PET-MAD-S 1.6 (machine-learned potential) run on InMg₅ (space group P-62m), (0001) plane strained biaxially by +2.4% finished: volume = 23.1 Å³/atom
LDA run on AgCuNiSn (space group F-43m) finished: volume = 14.4 Å³/atom
MACE-MPA-0+D3(BJ) (machine-learned potential) run on NbBiLi₂O₆ (space group R3), (10-10) plane strained biaxially by -1% finished: volume = 11.2 Å³/atom
RPBE run on GeCO₄ (space group Cc) finished: volume = 11.9 Å³/atom
PBEsol run on PbCuPF (space group P4/mmm) finished: volume = 18.4 Å³/atom
CHGNet 0.3.0+D3(BJ) (machine-learned potential) run on GaIn₃N₄ (space group Pm), (001) plane strained biaxially by +0.75% finished: volume = 14.6 Å³/atom
PBE+U run on CrCuNa₄F₈ (space group P4/mmm) finished: volume = 14.3 Å³/atom
PBEsol run on Pd₂CaAs₂ (space group I4/mmm), (001) plane strained biaxially by -3% finished: volume = 18.1 Å³/atom
PBEsol run on AuPt (space group Pm-3m) finished: volume = 16.0 Å³/atom
PET-OMAD-S (machine-learned potential) run on Zn₅S₂Se₃ (space group I-4m2), (100) plane strained biaxially by +1% finished: volume = 21.3 Å³/atom
r2SCAN+rVV10 run on La3LuO6 (space group Cm) finished: volume = 15.4 Å³/atom
SevenNet-l3i5 (machine-learned potential) run on CoSi2 (space group P-3m1), at 4 GPa finished: volume = 12.4 Å³/atom; vs measured: CoSi2 (Fm-3m) at ambient pressure: volume 12.87 Å³/atom (diffraction)
CHGNet 0.3.0 (machine-learned potential) run on 18R-zinc sulfide finished: volume = 20.2 Å³/atom; vs measured: ZnS (10-layer polytype, P63mc): volume 19.76 Å³/atom (diffraction)
r2SCAN run on Zr3Si3N8 (space group C2), at 4 GPa finished: volume = 11.6 Å³/atom
CHGNet 0.3.0 (machine-learned potential) run on Cr₄AlCuS₈ (space group F-43m), (001) plane strained biaxially by +1.5% finished: volume = 17.8 Å³/atom
PBEsol run on zirconium diselenide (ZrSe₂) (space group P2₁/c) finished: volume = 22.7 Å³/atom
LDA run on VZr₂N₃ (space group P-6m2) finished: volume = 10.7 Å³/atom
PET-MAD-S 1.6 (machine-learned potential) run on SiC (space group P3m1) finished: volume = 10.4 Å³/atom; vs measured: SiC (R3m): volume 10.33 Å³/atom (diffraction)
PBE+D3(BJ) run on B2NP (space group Pmm2), at 0.5 GPa finished: volume = 11.8 Å³/atom
PET-MAD-S 1.6 (machine-learned potential) run on CdPt₂YP (space group P4/nmm) (remark: doubtful: it relaxed to a cell whose proportions differ from the given one's by over 8%) finished: volume = 19.7 Å³/atom
rev-vdW-DF2 run on CoTe2 (space group P-3m1) finished: volume = 22.4 Å³/atom; vs measured: CoTe2 (Pnnm): volume 21.60 Å³/atom (diffraction)
PBE+D3(BJ) run on InTe (space group P63/mmc) finished: volume = 35.4 Å³/atom; vs measured: InTe (Fm-3m): volume 29.22 Å³/atom (diffraction)
PBE+U run on CrCu₂MgF₇ (space group Imma) finished: volume = 13.1 Å³/atom
r2SCAN run on AlIn₅P₄As₂ (space group P3m1), (0001) plane strained biaxially by -2% finished: volume = 24.9 Å³/atom